crystal & space group & experimental value & method & K$_0$ [GPa] \\
\hline
Ca$_4$SiN$_4$ & P2$_1$/c & - & r2SCAN & 92 \\
Pb$_3$TiO$_6$ & C2/m & - & r2SCAN+rVV10 & 157 \\
Sr2GeN2 & P42/mbc & - & r2SCAN & 69 \\
PbHg$_2$I$_6$ & C2/c & - & r2SCAN+rVV10 & 16 \\
clinopyroxene MgGeO$_3$ & C2/c & bulk modulus = 131 GPa (high-clinoenstatite, elastic wave velocity) & r2SCAN & 128 \\
MgZnSeS & P3m1 & - & r2SCAN & 62 \\
beta-GaSe & P63/mmc & GaSe (P-6m2): bulk modulus = 34 GPa (give or take 2, by compression) & r2SCAN+D4 & 31 \\
Ag4Sn & I4/m & - & r2SCAN & 92 \\
Bi$_5$Se$_8$ & F$\bar{4}$3m & - & r2SCAN+rVV10 & 31 \\
Rh$_2$UO$_6$ & P4$_2$/mnm & - & r2SCAN & 224 \\
Lu$_3$Ga$_5$O$_{12}$ garnet & - & - & r2SCAN & 182 \\
AgGe3Te4 & Pm & - & r2SCAN & 37 \\
Ni-diopside (CaNiSi$_2$O$_6$) & - & bulk modulus = 124 GPa (single crystal, single-crystal X-ray P-V data to 7.76 GPa) & r2SCAN & 126 \\
Fe$_8$VO$_4$(PO$_4$)$_7$ & P1 & - & r2SCAN+U & 6 \\
BeCdSn$_2$As$_4$ & I$\bar{4}$ & - & r2SCAN+rVV10 & 64 \\
CsZn4P3 & P4/mmm & - & r2SCAN & 44 \\
PtPb$_2$ & I4/mcm & - & r2SCAN & 83 \\
ScTi$_3$N$_4$ & Cmmm & - & LDA & 297 \\
Ba$_{24}$NiZr$_5$O$_{36}$ & P$\bar{3}$ & - & r2SCAN & 82 \\
AgZn$_2$BO$_4$ & Pmn2$_1$ & - & r2SCAN+rVV10 & 168 \\
LuCoSn & Pnma & - & r2SCAN+rVV10 & 84 \\
BaTaO$_3$ & Pm$\bar{3}$m & - & r2SCAN & 196 \\
Sr$_3$In$_4$O$_9$ & R32 & - & r2SCAN & 128 \\
CsOs$_2$O$_6$ & Fd$\bar{3}$m & - & r2SCAN+rVV10 & 146 \\
Rb4Au6Se3S2 & P31m & - & r2SCAN+rVV10 & 18 \\
BaCa$_2$V$_2$O$_8$ & R$\bar{3}$ & - & r2SCAN & 89 \\
Sc$_5$Ga$_6$ & Cmmm & - & r2SCAN & 80 \\
Ge$_5$Te$_6$ & P$\bar{3}$1c & - & r2SCAN & 24 \\
Nb$_6$Mo$_5$Ru & Immm & - & r2SCAN & 229 \\
Cu$_2$CoO$_4$ & Fd$\bar{3}$m & - & r2SCAN+U & 185 \\
La$_8$P$_4$Se$_3$ & C2/m & - & r2SCAN & 67 \\
Fe$_5$Sn & P$\bar{3}$m1 & - & r2SCAN & 148 \\